## Cs2In2Te6O16 [P-1, no. 2]
r2SCAN, corrected for spin-orbit coupling results
formation energy: -1.38 eV/atom

## scheelite-type barium molybdate [I4_1/a, no. 88]
BLYP results
isotropic shear modulus: 22.2 GPa
isotropic Young's modulus: 58.2 GPa
isotropic Poisson's ratio: 0.313
elastic constant C11: 82.3 GPa
elastic constant C12: 41.9 GPa
elastic constant C13: 36.5 GPa

## AgInTe2 [I-42d]
HSE06 results
lattice constant a: 6.544 Å
lattice constant c: 12.754 Å
experiment: a = 6.419, c = 12.58 Å

## ZnEuGeS4 [Fddd, no. 70]
vdW-DF-cx results
volume: 21.8 Å³/atom
experiment: volume = 23.04 Å³/atom (296 K, diffraction)

## double perovskite strontium aluminum niobate
LDA results
electronic permittivity: 4.63

## IrSe2 [Pnma]
MS2 results
volume: 19.4 Å³/atom
experiment: volume = 19.35 Å³/atom (diffraction)

## rock-salt EuS [Fm-3m]
r2SCAN+D4 results
TO phonon at Γ: 201 cm⁻¹
experiment: zone-centre TO phonon = 178 cm⁻¹ (300 K)

## Heusler Rh2MnGe [Fm-3m]
optB88-vdW results
spin moment of Rh: 0.00 μB
spin moment of Mn: 3.54 μB

## intermetallic Lu5Sn3 [P6_3/mcm, no. 193]
rVV10 results
lattice constant a: 8.788 Å
lattice constant c: 6.381 Å

## cesium thiocyanate [Pnma, no. 62]
B3LYP results
remark: it relaxed far from the starting structure
computed least direct gap: 5.30 eV

## tiemannite (mercury selenide)
r2SCANh results
TO phonon at Γ: 117 cm⁻¹
experiment: zone-centre TO phonon = 121 cm⁻¹ (cubic)

## K3Ta2AsSe11 [Cc]
HSE06+D3 results
volume: 25.9 Å³/atom
experiment: volume = 27.78 Å³/atom (diffraction)

## braunite (Mn7SiO12)
PBE+U results
bulk modulus: 152 GPa

## GdPd3 [Pm-3m]
PBEsol results
lattice constant a: 4.073 Å
experiment: a = 4.08 Å (diffraction)

## orthorhombic cesium sulfate
r2SCAN results
highest phonon at Γ with LO-TO splitting: 1152 cm⁻¹

## KTaO3 [Pm-3m]
PBE results
remark: the highest of several
LO phonon at Γ: 759 cm⁻¹

## B20 osmium monosilicide
PET-OMat (a learned potential that was trained on PBE), at its own relaxed structure and not DFT's results
volume: 13.8 Å³/atom
experiment: volume = 13.22 Å³/atom (diffraction)

## cesium terbium cadmium selenide CsTbCdSe3 [Cmcm, no. 63]
r2SCAN+D3 results
lattice constant a: 4.256 Å
lattice constant b: 15.867 Å
lattice constant c: 11.106 Å
experiment: a = 4.261, b = 15.832, c = 11.11 Å (153 K, diffraction, on the paper's own axes)

## Co2FeGa [Fm-3m]
B3LYP results
magnetic moment: 1.25 μB/atom
experiment: saturation moment per atom = 1.29 μB

## cubic Laves phase Pt2Gd
optB88-vdW results
volume: 19.2 Å³/atom
experiment: volume = 18.54 Å³/atom (diffraction)

## intermetallic Mg3Cd [P6_3/mmc, no. 194]
revTPSS results
volume: 21.3 Å³/atom

## Ba2RbP5O15 [Pc, no. 7]
optB86b-vdW results
volume: 15.0 Å³/atom
experiment: volume = 14.94 Å³/atom (173 K, diffraction)

## Li2SO4·H2O [P2_1, no. 4]
SCAN results
lattice constant a: 5.441 Å
lattice constant b: 4.797 Å
lattice constant c: 8.101 Å
cell angle β: 106.85 degrees
experiment: a = 5.448, b = 4.834, c = 8.141 Å (single crystal, 90 K, single-crystal X-ray diffraction, on the paper's own axes)

## hexagonal vanadium diboride
PBE results
isotropic shear modulus: 242 GPa
isotropic Young's modulus: 566 GPa
isotropic Poisson's ratio: 0.169
elastic constant C11: 682 GPa
elastic constant C12: 121 GPa
elastic constant C13: 126 GPa
experiment: Young's modulus = 510 GPa